Calculated properties

| formula | space group | case | functional | result | observed |
|---|---|---|---|---|---|
| NaScSi | P4/nmm | - | DFT-HSE06 | theoretical Eg^dir 1.01 eV | - |
| LiMg2GeO3N | Pmn21 | - | DFT-HSE06 | theoretical Eg^dir 4.32 eV; D_calc 3.38 g/cm^3; E_hull (compound itself excluded from the hull) 135 meV per atom | - |
| CsKSb | R3̄m | - | DFT-HSE06 | theoretical Eg^dir 0.85 eV; theoretical band gap with SOC 0.67 eV | - |
| HfZrO4 | I-4m2 | - | DFT-HSE06 | theoretical Eg^dir 5.94 eV | - |
| SnI2 | Fd-3m | no spin | r2SCAN+rVV10 | theoretical Eg^dir 2.43 eV | SnI2 (layered 2H-PbI2 type (1T) monolayer, P-3m1): band gap = 2.9 eV (monolayer, film, scanning tunnelling spectroscopy) |
| Cu₃Mg₂SbO₆ | R3̄c | - | DFT-HSE06 | theoretical Eg^dir 2.53 eV | - |
| Gd₂Hf₄O₁₁ | Cm | - | DFT-HSE06 | theoretical Eg^dir 6.12 eV; theoretical band gap with SOC 5.89 eV | - |
| La₃RuN₅ | Pnma | - | r2SCAN+rVV10 | theoretical Eg^dir 0.42 eV | - |
| BaS2O6 | Pa-3 | - | DFT-HSE06 | theoretical Eg^dir 7.76 eV; D_calc 3.50 g/cm^3; E_hull (compound itself excluded from the hull) 94 meV per atom | - |
| antiperovskite Sr₃SbN | Pm3̄m | - | DFT-HSE06 | theoretical Eg^dir 0.95 eV | optical gap = 1.15 eV (at an unstated temperature, by diffuse reflectance, on a powder) |
| Mg₂Mn(CN₂)₃ | P3̄m1 | - | DFT-HSE06 | theoretical Eg^dir 4.16 eV | - |
| InAlN₂ | Pna2₁ | - | DFT-HSE06 | theoretical Eg^dir 2.78 eV; theoretical band gap with SOC 2.77 eV | Al0.5In0.5N (alloy, wurtzite, P63mc): optical gap = 2.56 eV (film, sputtered on sapphire, degenerate n-type 10^20-10^21 cm-3, Burstein-Moss shifted) |
| kesterite Cu₂BeSnSe₄ | - | - | DFT-HSE06 | theoretical Eg^dir 1.20 eV; theoretical band gap with SOC 1.11 eV | - |
| InPSe₂S₂ | P1 | - | r2SCAN+rVV10 | theoretical Eg^dir 2.48 eV | - |
| Ba9Si12O15(CN2)6N8 | P1 | - | PBE0 | theoretical Eg^dir 5.81 eV; D_calc 3.73 g/cm^3 | - |
| LaPaO₄ | P4/mmm | - | DFT-HSE06 | theoretical Eg^dir 4.12 eV; D_calc 8.69 g/cm^3; E_hull (compound itself excluded from the hull) 45 meV per atom | - |
| Ga3AlP4 | I-42m | - | DFT-HSE06 | theoretical Eg^dir 2.30 eV | - |
| Na₂Cd₃SnO₆ | P3₁12 | - | DFT-HSE06 | theoretical Eg^dir 2.33 eV; D_calc 6.53 g/cm^3 | - |
| CsCuPTeSe₂ | P2₁/c | - | DFT-HSE06 | theoretical Eg^dir 2.20 eV; theoretical band gap with SOC 1.94 eV | - |
| LuSc₅Au₆Sb₈ | I4̄ | - | DFT-HSE06 | theoretical Eg^dir 1.08 eV | - |
| Mg₂TiON₂ | P3̄m1 | - | DFT-HSE06 | theoretical Eg^dir 2.72 eV | - |
| LaBi₂Te₄I | P6₃mc | - | DFT-HSE06 | theoretical Eg^dir 1.37 eV | - |
| MnSnN₂ | Pna2₁ | - | DFT-HSE06 | theoretical Eg^dir 1.31 eV; theoretical band gap with SOC 1.31 eV | - |
| Sr₃PbSe₂S₂ | P4/mmm | - | DFT-HSE06 | theoretical Eg^dir 1.76 eV | - |